{"formula": "ZrMoS4", "sg": "P-6m2", "xc": "LDA", "electronic density of states near the Fermi level (within about 0.4 eV) [states/eV per atom]": 0.206}
{"formula": "Ga3AsSb2", "sg": "P3m1", "case": "neutral gallium antisite on the arsenic site, 24-atom simulation cell", "xc": "LDA", "electronic density of states near the Fermi level (within about 0.4 eV) [states/eV per atom]": 0.225}
{"formula": "Na2MnTa3O8", "sg": "R3m", "xc": "PBE", "electronic density of states near the Fermi level (within about 0.4 eV) [states/eV per atom]": 0.273, "spin polarisation near the Fermi level [%]": -4.68, "largest single-site spin moment (m_max) [μ_B]": 4.202}
{"formula": "Fe (iron)", "sg": "Fmmm", "case": "at a (110) biaxial strain of -1.2%", "xc": "PBE", "electronic density of states near the Fermi level (within about 0.4 eV) [states/eV per atom]": 1.292, "largest single-site spin moment (m_max) [μ_B]": 1.509, "measured": "unstrained Fe (γ, Fm-3m): ordered moment 0.7 μB (for Fe, neutron diffraction)"}
{"formula": "Ba (barium)", "sg": "Im-3m", "xc": "PBE+D4", "electronic density of states near the Fermi level (within about 0.4 eV) [states/eV per atom]": 1.335, "elastic stiffness coefficient c11 [GPa]": 8.00, "elastic stiffness coefficient c12 [GPa]": 8.01, "elastic stiffness coefficient c44 [GPa]": 9.99, "measured": "C11 12.6 GPa (single crystal), C12 8 GPa (single crystal), C44 9.5 GPa (300 K, inelastic neutron scattering)"}
{"formula": "Mg5Hg3", "sg": "P63/mcm", "xc": "SCAN", "electronic density of states near the Fermi level (within about 0.4 eV) [states/eV per atom]": 0.287}
{"formula": "AlCo", "sg": "P4/mmm", "xc": "optB88-vdW", "electronic density of states near the Fermi level (within about 0.4 eV) [states/eV per atom]": 0.459, "VRH shear modulus G [GPa]": 106.8, "Young's modulus (Voigt–Reuss–Hill average) [GPa]": 268.5, "Poisson's ratio (Voigt–Reuss–Hill average)": 0.258, "polycrystalline longitudinal elastic wave velocity v_l [km s⁻¹]": 7.327, "transverse sound velocity v_t of the polycrystalline aggregate [km s⁻¹]": 4.187, "measured": "Co0.4989Al0.4989 (alloy, B2, Pm-3m): Young's modulus 296 GPa (polycrystal, 298 K, piezoelectric ultrasonic composite oscillator)"}
{"formula": "AlB3P2Sb2", "sg": "Cmm2", "case": "silicon at the boron position (next to 2 P and 2 Sb), 1 of 12 replaced", "xc": "optB88-vdW", "electronic density of states near the Fermi level (within about 0.4 eV) [states/eV per atom]": 0.111}
{"formula": "LaNi4Al", "sg": "P-6m2", "xc": "r2SCAN", "electronic density of states near the Fermi level (within about 0.4 eV) [states/eV per atom]": 0.635}
{"formula": "Li3Ag", "sg": "Fm-3m", "case": "neutral Li-on-Ag antisite, 32-atom cell", "xc": "LAK", "electronic density of states near the Fermi level (within about 0.4 eV) [states/eV per atom]": 0.350}
{"formula": "MoTaS2Se2", "sg": "P3m1", "case": "antimony at the sulfur position (next to 3 Ta), 1 of 8 replaced", "xc": "PBE", "electronic density of states near the Fermi level (within about 0.4 eV) [states/eV per atom]": 0.357}
{"formula": "CuBr2 (copper(II) bromide)", "sg": "C2/m", "case": "aluminum at the copper position, -0.8% equibiaxial strain parallel to (001), Al doping level 8.33%", "xc": "PBE+D3", "remark": "doubtful: the average over energy may be far from the value at the Fermi level itself, and can even change the other way", "electronic density of states near the Fermi level (within about 0.4 eV) [states/eV per atom]": 0.636}
{"formula": "SnPtTe4", "sg": "P2/m", "case": "tantalum at the tin position, 1 of 4 replaced", "xc": "r2SCAN", "electronic density of states near the Fermi level (within about 0.4 eV) [states/eV per atom]": 0.434}
{"formula": "L12 scandium trialuminide", "case": "titanium at the scandium position, with 6.25% titanium", "xc": "LDA", "electronic density of states near the Fermi level (within about 0.4 eV) [states/eV per atom]": 0.335}
{"formula": "RuTi", "sg": "R-3m", "xc": "PBE", "electronic density of states near the Fermi level (within about 0.4 eV) [states/eV per atom]": 0.288}
{"formula": "211 MAX phase vanadium aluminum carbide", "xc": "revTPSS", "electronic density of states near the Fermi level (within about 0.4 eV) [states/eV per atom]": 0.543}
{"formula": "WMoB", "sg": "P3m1", "xc": "BLYP", "electronic density of states near the Fermi level (within about 0.4 eV) [states/eV per atom]": 0.412}
{"formula": "Ru4IrCu3Al6", "sg": "Amm2", "xc": "LDA (VWN)", "electronic density of states near the Fermi level (within about 0.4 eV) [states/eV per atom]": 0.495}
{"formula": "NbSnS2", "sg": "P63/mmc", "case": "manganese at the tin position, 1 of 8 replaced", "xc": "r2SCAN", "electronic density of states near the Fermi level (within about 0.4 eV) [states/eV per atom]": 0.331, "spin polarisation near the Fermi level [%]": 4.04, "net spin magnetic moment per cell [μ_B]": 4.41, "largest single-site spin moment (m_max) [μ_B]": 4.372}
{"formula": "SnMoS4", "case": "sheet", "xc": "PBE", "electronic density of states near the Fermi level (within about 0.4 eV) [states/eV per atom]": 0.358}
{"formula": "ScTaInC", "sg": "P-6m2", "case": "neutral Sc vacancy, 32-atom cell", "xc": "PBEsol", "electronic density of states near the Fermi level (within about 0.4 eV) [states/eV per atom]": 0.438}
{"formula": "RhAl5", "sg": "Amm2", "xc": "PBE", "electronic density of states near the Fermi level (within about 0.4 eV) [states/eV per atom]": 0.380}
{"formula": "Ti2ZrNbSi8", "sg": "Cm", "xc": "AM05", "electronic density of states near the Fermi level (within about 0.4 eV) [states/eV per atom]": 0.352}
{"formula": "rock-salt indium nitride", "case": "neutral nitrogen vacancy defect, 32-atom simulation cell", "xc": "PBEsol+D3(BJ)", "electronic density of states near the Fermi level (within about 0.4 eV) [states/eV per atom]": 0.086}
{"formula": "InBNSb", "sg": "P3m1", "xc": "PBEsol", "electronic density of states near the Fermi level (within about 0.4 eV) [states/eV per atom]": 0.144}
{"formula": "Fe4Co2NiPd", "sg": "Pmma", "xc": "PBEsol", "electronic density of states near the Fermi level (within about 0.4 eV) [states/eV per atom]": 1.128, "spin polarisation near the Fermi level [%]": -36.80, "largest single-site spin moment (m_max) [μ_B]": 2.618}
{"formula": "MnFeAs", "sg": "P-62m", "xc": "PBE+rVV10L", "electronic density of states near the Fermi level (within about 0.4 eV) [states/eV per atom]": 0.530, "spin polarisation near the Fermi level [%]": -32.72, "largest single-site spin moment (m_max) [μ_B]": 3.053, "measured": "MnFeAs (P4/nmm): ordered moment 3.6 μB (for Mn, neutron diffraction)"}
{"formula": "TiNbRu4Al2", "sg": "R-3m", "case": "neutral aluminum vacancy defect, 32-atom simulation cell", "xc": "PBEsol", "remark": "doubtful", "electronic density of states near the Fermi level (within about 0.4 eV) [states/eV per atom]": 0.654}
{"formula": "CSi9", "sg": "I-4m2", "case": "Mg substituting for Si (site 1 of 5), 1 in 45", "xc": "GFN1-xTB (tight binding)", "remark": "doubtful: the average over energy may be far from the value at the Fermi level itself, and can even change the other way", "electronic density of states near the Fermi level (within about 0.4 eV) [states/eV per atom]": 0.094}
{"formula": "Ni3PdSi4", "sg": "Pm", "xc": "PBEsol", "electronic density of states near the Fermi level (within about 0.4 eV) [states/eV per atom]": 0.282}
{"formula": "Ti3Ta3Ru4Cu2", "sg": "P-3m1", "xc": "PBE", "electronic density of states near the Fermi level (within about 0.4 eV) [states/eV per atom]": 0.623}
{"formula": "ThCr2Si2-type BaRu2As2", "case": "neutral ruthenium vacancy defect, 25-atom simulation cell", "xc": "PBE", "electronic density of states near the Fermi level (within about 0.4 eV) [states/eV per atom]": 0.482}